DFT results

We ran DFT-HSE06 on WAu4 (R-3m) (remark: without LO-TO splitting) and found that its maximum zone-center phonon frequency (no LO-TO splitting) is 163 cm^-1.

When CdSiPBi (I2₁2₁2₁) is calculated with DFT (LDA) (remark: without LO-TO splitting), the maximum zone-center phonon frequency (no LO-TO splitting) is 424 cm^-1.

We ran DFT-HSE06 on Sc₂GeSe (P6₃/mmc) (remark: without LO-TO splitting) and found that its maximum zone-center phonon frequency (no LO-TO splitting) is 306 cm^-1.

We ran DFT-r2SCAN on Sn₄CaSe₃S₂ (Cm) (remark: without LO-TO splitting) and found that its maximum zone-center phonon frequency (no LO-TO splitting) is 210 cm^-1.

We ran DFT-r2SCAN on RuTa₅ (C2/m) (-3% uniaxial strain along [010]) (remark: without LO-TO splitting) and found that its maximum zone-center phonon frequency (no LO-TO splitting) is 204 cm^-1.

When Al₄NP₃ (Amm2) is calculated with DFT-PBEsol (remark: without LO-TO splitting), the maximum zone-center phonon frequency (no LO-TO splitting) is 559 cm^-1.

When In₄NP₂Sb (P3m1) is calculated with DFT-r2SCAN (remark: without LO-TO splitting), the maximum zone-center phonon frequency (no LO-TO splitting) is 518 cm^-1.

When AuLiPd₆Pt₄ (I4/mmm) is calculated with DFT-PBEsol (remark: without LO-TO splitting), the maximum zone-center phonon frequency (no LO-TO splitting) is 344 cm^-1.

We ran MACE-MPA-0 (machine-learned potential) on tetragonal scheelite bismuth vanadate (remark: without LO-TO splitting) and found that its maximum zone-center phonon frequency (no LO-TO splitting) is 798 cm^-1. In the lab, BiVO4 (monoclinic scheelite (clinobisvanite), C2/c) shows a highest zone-centre phonon of 826 cm⁻¹ (powder, Raman spectroscopy).

When GaInN₂ (R3m) is calculated with DFT-r2SCAN (remark: without LO-TO splitting), the maximum zone-center phonon frequency (no LO-TO splitting) is 701 cm^-1.

We ran DFT-r2SCAN on WPbF₆ (Fm-3m) (on the lattice of CaWF6) (remark: without LO-TO splitting) and found that its maximum zone-center phonon frequency (no LO-TO splitting) is 736 cm^-1.

When Al₅In₂As₆Sb (R3m) (-0.75% biaxial strain in the (0001) plane) is calculated with DFT-PBEsol (remark: without LO-TO splitting), the maximum zone-center phonon frequency (no LO-TO splitting) is 366 cm^-1.

When SnCdAu₂SeTe₃ (Cm) is calculated with DFT-r2SCAN (remark: without LO-TO splitting), the maximum zone-center phonon frequency (no LO-TO splitting) is 194 cm^-1.

We ran MACE-MPA-0 (machine-learned potential) on Rh₆AlHf₂Sc₃ (Immm) (-2.4% biaxial strain in the (010) plane) (remark: without LO-TO splitting) and found that its maximum zone-center phonon frequency (no LO-TO splitting) is 282 cm^-1.

When IrCs₂ClBr₅ (I4mm) is calculated with DFT-PBEsol (remark: without LO-TO splitting), the maximum zone-center phonon frequency (no LO-TO splitting) is 303 cm^-1.

We ran DFT-PBEsol on NH₄At (Imm2) (-2% biaxial strain in the (001) plane) (remark: without LO-TO splitting) and found that its maximum zone-center phonon frequency (no LO-TO splitting) is 3241 cm^-1.